Computed values

With PBE, we obtain for CaBe2Ge2-type Ir2LaSi2 ([001] axis strained uniaxially by +2%) a volume of 17.9 Å³ per atom. Experiment gives unstrained Ir2LaSi2 (I4/mmm) a volume of 17.18 Å³/atom (diffraction).
Calculations on monoclinic BiNbTa2O10 (Pm) with PET-OMAD-S (machine-learned potential) yield a volume of 14.5 Å³ per atom.